hybrid DFT (HSE06) predicts that SnRaO3 (Pm-3m) has a calculated band gap Eg of 2.2 eV. hybrid DFT (HSE06) predicts that Ir2Si3S3 (R-3) has a calculated band gap Eg of 1.8 eV. hybrid DFT (HSE06) gives Ru4Pb3O13 (Pmma) a calculated band gap Eg of 0.1 eV. hybrid DFT (HSE06) gives ZnMg2SeS2 (Cmc21) a calculated band gap Eg of 3.8 eV. hybrid DFT (HSE06) gives GaNH2F2 (Cc) a calculated band gap Eg of 6.2 eV. hybrid DFT (HSE06) predicts that Ta7Y3O22 (P312) has a calculated band gap Eg of 5.3 eV. hybrid DFT (HSE06) predicts that PaNS (Pnma) has a calculated band gap Eg of 1.4 eV. hybrid DFT (HSE06) gives Nb6Ti5CdO26 (P2/m) a calculated band gap Eg of 3.6 eV. DFT (LDA) predicts that Ta3Ir4Zn (P2/m) has a calculated band gap Eg of 0.0 eV. DFT (r2SCAN) predicts that IrCo2B (Pnma) has a calculated band gap Eg of 0.0 eV. hybrid DFT (HSE06) predicts that α-MoO3 has a calculated band gap Eg of 3.3 eV. In experiments on MoO3 (Pnma), the band gap is 3.0 eV (orthorhombic layered). r2SCAN+rVV10 gives Sb3O4F7 (P21/m) a calculated band gap Eg of 2.3 eV. hybrid DFT (HSE06) gives InIr3Te2S3 (P212121) a calculated band gap Eg of 0.5 eV. hybrid DFT (HSE06) gives InMg2SbN4 (Pmn21) a calculated band gap Eg of 2.2 eV. DD-r2SCANH with spin-orbit coupling predicts that ZnMg3S4 (P-43m) has a calculated band gap Eg of 5.1 eV. r2SCAN+U gives Mo7Mg3O24 (R3) a calculated band gap Eg of 2.4 eV.